First-principles data

Task: estimate the OFR2 result for Cd substituting for Al (next to 6 Al and 8 Ru) in Ru3PtAl4 (space group Pmmm) (1 in 16).
Answer: average DOS within approximately ±0.4 eV of the Fermi level 0.576 states/eV per atom

Task: estimate the DFT-LDA result for the (010) surface plane of RbK2SnSb3 (rubidium potassium tin antimonide) (space group Cm) (slab thickness = 4.3 Å).
Answer: ionisation energy 2.9 eV

Task: estimate the SevenNet-l3i5 (machine-learned potential) result for a neutral Ga vacancy (site 3 of 3) in Ga3AlN4 (gallium aluminum nitride) (space group R3m) (vs. pure elements, 32 atoms/cell).
Answer: formation enthalpy 7.2 eV

Q: What does GGA-PBEsol give for a neutral Mg antisite on the Cr site (11-fold site) in MgCr6P4 (magnesium chromium phosphide) (space group P-6m2) (33 atoms/cell)?
A: The average outward breathing displacement of the defect's nearest neighbours is 0.048 angstrom and the maximum change in position of a host atom is 0.104 angstrom.

Q: What does OFR2 give for intermetallic W6Mo (space group I4/mmm)?
A: The average DOS within approximately ±0.2 eV of the Fermi level is 0.481 states/eV per atom.

Q: What does r²SCAN+D3(BJ) give for a neutral Te vacancy in HfSeTe (space group C2/m) (vs. pure elements, 36 atoms/cell)?
A: The formation enthalpy is 3.1 eV.

Task: estimate the GGA-PBEsol result for Au5CuSn6 (space group P-31m).
Answer: K_0 92 GPa

Task: estimate the GW (G0W0 from r²SCAN) result for the (11-20) surface of KBiSe2 (space group R3m) (4.2 Å film).
Answer: calculated smallest valence-to-conduction band gap at the same k-point 4.215 eV
In experiments on bulk KBiSe2 (alloy, Fm-3m), the band gap is 0.84 eV (diffuse reflectance).

Task: estimate the r2SCAN meta-GGA result for P on the S site in CsCuS (cesium copper sulfide) (space group Cmcm) (substitution level 1/12).
Answer: substitution energy E_sub 2.2 eV

Q: What does GGA-PBEsol give for a neutral Hg antisite on the Cd site in CdHg4As2I4 (space group P21) (vs. pure elements, 44 atoms/cell)?
A: The formation enthalpy is 0.8 eV.

Task: estimate the SOGGA result for Ni3Al2 (space group Fdd2).
Answer: average DOS within approximately ±0.2 eV of the Fermi level 0.570 states/eV per atom

Task: estimate the r2SCAN meta-GGA result for the (100) surface of Cd2HgS2Te (space group I-4m2) (4.3 Å film).
Answer: specific surface energy 0.3 J m-2

Task: estimate the optB88-vdW result for a neutral Ga vacancy (next to 2 Cu and 3 Ga) in intermetallic SrCuGa6 (space group P4/mmm) (32 atoms/cell).
Answer: average DOS within approximately ±0.4 eV of the Fermi level 0.291 states/eV per atom

Q: What does DFT-LDA give for the (100) surface plane of Cs2PbCl2Br2 (space group I4/mmm) (slab thickness = 8.4 Å)?
A: The ionisation energy is 5.4 eV.

Q: What does HSE06 hybrid DFT give for a thin film exposing the (110) face of intermetallic Ti2MoAl (around 14 angstroms thick, outermost titanium swapped out for tungsten)?
A: The average DOS within approximately ±0.2 eV of the Fermi level is 0.468 states/eV per atom.

Q: What does r2SCAN meta-GGA give for KRb3Te2Br8I4 (space group Pm)?
A: The harmonic average of the effective mass of holes over crystal directions is 1.199 m_0 and the enthalpy of mixing ΔH_mix from the C2/m end members K2TeBr4I2 and Rb2TeBr4I2 is 1.057 meV/atom.

Task: estimate the HSE06 hybrid DFT result for the (010) surface of SrCaO4 (space group C2/m) (7.1 Å film).
Answer: electron affinity 0.8 eV

Q: What does r2SCAN meta-GGA give for the (10-10) surface plane of CoNiAs (cobalt nickel arsenide) (space group P-62m) (slab thickness = 10.4 Å)?
A: The specific surface energy is 1.6 J m-2.

Task: estimate the vdW-DF3-opt1 result for the (101) surface plane of intermetallic Y5Sc4In4 (space group I4/m) (slab thickness = 13.2 Å).
Answer: calculated band-gap energy 0.0 eV

Q: What does r2SCAN meta-GGA give for the (010) surface of Pb3Sn2S5 (space group C2/m) (8.2 Å film)?
A: The specific surface energy is 0.2 J m-2.

Task: estimate the r²SCAN+rVV10 result for a neutral K vacancy in K2RuBr6 (potassium ruthenium bromide) (space group C2/m) (36 atoms/cell).
Answer: net spin magnetic moment per cell 9 Bohr magnetons and maximum atom-resolved spin moment 1.649 Bohr magnetons

Q: What does GGA-PBEsol give for MnIrCoAl (space group F-43m)?
A: The ΔH_f is -0.4 eV per atom.

Q: What does GGA-PBEsol give for InGa4P4As (space group R3m)?
A: The elastic stiffness coefficient c13 is 38.48 GPa, the elastic stiffness coefficient c33 is 158.5 GPa, the elastic stiffness coefficient c44 is 39.82 GPa, the isotropic Poisson ratio (VRH) is 0.254, the theoretical Vickers hardness (H_v, empirical model) is 6.817 GPa and the polycrystalline longitudinal elastic wave velocity v_l is 5.486 km/s.

Q: What does HSE06 hybrid DFT give for a neutral Co vacancy in intermetallic FeRh2Co (space group I-4m2) (32 atoms/cell)?
A: The average DOS within approximately ±0.4 eV of the Fermi level is 0.490 states/eV per atom, the spin polarization ratio near the Fermi energy is -51.27 % and the maximum atom-resolved spin moment is 3.475 Bohr magnetons.

Task: estimate the r2SCAN meta-GGA result for Sn on the Ti site in Ruddlesden-Popper Sr2TiO4 (space group I4/mmm) (substitution level 1/5).
Answer: unit cell dimension a 3.921 angstrom, length of lattice vector c 12.60 angstrom, average of the 6 shortest interatomic distances from the doping site 2.034 angstrom and change in cell volume per atom 1.776 %

Task: estimate the PET-OMat-S (machine-learned potential) result for intermetallic FeCo4Pt5 (space group Pmmm).
Answer: volume 14 Å³ per atom

Task: estimate the GGA-PBEsol result for cubic double perovskite Ba2CaReO6.
Answer: average DOS within approximately ±0.4 eV of the Fermi level 0.451 states/eV per atom

Q: What does r²SCAN+rVV10 give for a neutral Bi vacancy (site 3 of 3) in Ge4Bi3InTe10 (space group Pm) (36-atom cell)?
A: The average outward breathing displacement of the defect's nearest neighbours is -0.075 angstrom and the maximum change in position of a host atom is 0.462 angstrom.

Task: estimate the r2SCAN meta-GGA result for Nb on the Mg site in MgV2O4 (magnesium vanadium oxide) (space group I41/amd) (substitution level 1/4) (remark: not the ground state).
Answer: unit cell dimension a 5.920 angstrom, length of lattice vector c 8.669 angstrom, average of the 4 shortest interatomic distances from the doping site 1.925 angstrom and change in cell volume per atom 2.846 %

Q: What does r2SCAN meta-GGA give for the (100) surface plane of intermetallic Au2Zn3 (space group Fdd2) (slab thickness = 6.9 Å)?
A: The specific surface energy is 0.7 J m-2.

Task: estimate the r2SCAN meta-GGA result for As substituting for Ge (next to 1 Ga and 2 Ge) in Ca3Ga2Ge4 (space group C2/m) (1 in 12).
Answer: unit cell dimension a 12.04 angstrom, b 4.067 angstrom, length of lattice vector c 8.781 angstrom, average of the 3 shortest interatomic distances from the doping site 2.670 angstrom and change in cell volume per atom 0.439 %

Q: What does PBEsol+SOC give for the (100) surface of CeCo2Ge2 (space group I4/mmm) (8.0 Å film)?
A: The magnetization M is 0.0 μ_B/atom.